Computed values

With rVV10, we obtain for ferroelectric sodium nitrite (remark: without LO-TO splitting) a highest phonon wavenumber at q = 0 (without LO–TO splitting) of 1286 1/cm. Measurements on it find a highest zone-centre phonon of 1327 cm⁻¹ (powder, Raman).
With r²SCAN+rVV10, we obtain for B2 MgAg [Pm-3m] an elastic tensor component C33 of 93.6 GPa, an elastic tensor component C44 of 57.2 GPa and an elastic tensor component C66 of 57.2 GPa. Experiment gives it a C44 of 47.55 GPa (single crystal, 300 K, ultrasonic pulse-echo).
With r²SCAN+U, we obtain for NaV2O4 (sodium vanadium oxide) [C2/c] a lattice parameter along the a axis of 11.641 Å, a lattice parameter b of 5.992 Å, a unit cell dimension c of 4.936 Å and a unit cell parameter beta of 104.92 deg.
With optB88-vdW, we obtain for Tl2O (thallium(I) oxide) [R-3m] an atomic volume of 24 A^3/atom. As measured, it has a volume of 22.51 Å³/atom (diffraction).